Highest zone-center phonon (calculated without LO-TO splitting): calculated and measured

RbGe3TaO9 (P-6c2): calculated: DFT-r2SCAN 991 cm⁻¹ | lab: 983 cm⁻¹ (powder, Raman)
cubic Tb2O3: calculated: DFT-r2SCAN 589 cm⁻¹ | lab: 576 cm⁻¹ (at room temperature, by Raman scattering, on fragments of single crystals); 576.4 cm⁻¹ (C-type cubic bixbyite, Raman scattering)
beta-GaS (P63/mmc): calculated: DFT-r2SCAN 362 cm⁻¹; DFT (LDA) 375.5 cm⁻¹; vdW-DF-C09 363.4 cm⁻¹ | lab: 359 cm⁻¹ (layered hexagonal, Raman spectroscopy); 357.6 cm⁻¹ (β, 298 K, A1g mode, Raman)